DFT results

Crystal	Space group	Functional	Remark	Mean atomic volume [Å3/atom]	measured
coloradoite (mercuric telluride)	-	DFT-PBE	-	37	volume 33.70 Å³/atom (diffraction)
wurtzite copper(I) hydride	-	DFT-PBEsol	-	8	volume 8.36 Å³/atom (diffraction)
GaAl2Rh3Th3	Amm2, no. 38	DFT (r2SCAN)	-	20	-
rock-salt titanium mononitride	Fm-3m, no. 225	DFT-PBE	-	10	volume 9.49 Å³/atom (diffraction)
InAgRb2Br6	Fm-3m, no. 225	revPBE+D3(BJ)	-	33	-
Ti3PbBa2O9	P3m1, no. 156	DFT-PBE	-	13	-
hafnium titanate	Pmn21, no. 31	DFT-PBE	-	19	-
Pt2Ti2SiGe	P-4m2, no. 115	DFT-PBEsol	-	17	-
FeW7Ni2	Amm2	PET-OMat-S (machine-learned potential)	-	15	-
GeSiO4	Pmmm	DFT-PBEsol	-	9	-
SnGeS2Se2	Pm, no. 6	DFT (LDA)	-	22	-
Cu2Ca3O4Cl2	I4/mmm, no. 139	DFT-PBE	-	15	-
rock-salt yttrium mononitride	-	DFT-PBE	-	15	volume 14.65 Å³/atom (diffraction)
In6AsSb5	Cm, no. 8	DFT (r2SCAN)	-	34	-
Zr3HfSr4O12	P4/m, no. 83	SevenNet-0 (machine-learned potential)	-	14	-
YTeCl	P63mc	DFT-PBEsol	-	30	-
Pt2SiGe	Pmc21, no. 26	PET-OMAD-S (machine-learned potential)	-	16	-
NbTaNa2O6	C2, no. 5	DFT-PBE	-	14	-
GaInNAs	P3m1, no. 156	PET-MAD-S 1.6 (machine-learned potential)	-	19	-
PbSnTe2	R-3m	PET-OMat-S (machine-learned potential)	-	34	-
Pb2W	P6222, no. 180	EAM (force field)	doubtful: it relaxed to a cell whose proportions differ from the given one's by over 8%	26	-
ZnCaO2	R-3m, no. 166	DFT (r2SCAN)	-	12	-
hcp magnesium metal	-	PET-OMat-S (machine-learned potential)	-	23	volume 23.24 Å³/atom (diffraction)
InGa2N3	Cm	PET-OMAD-S (machine-learned potential)	-	13	-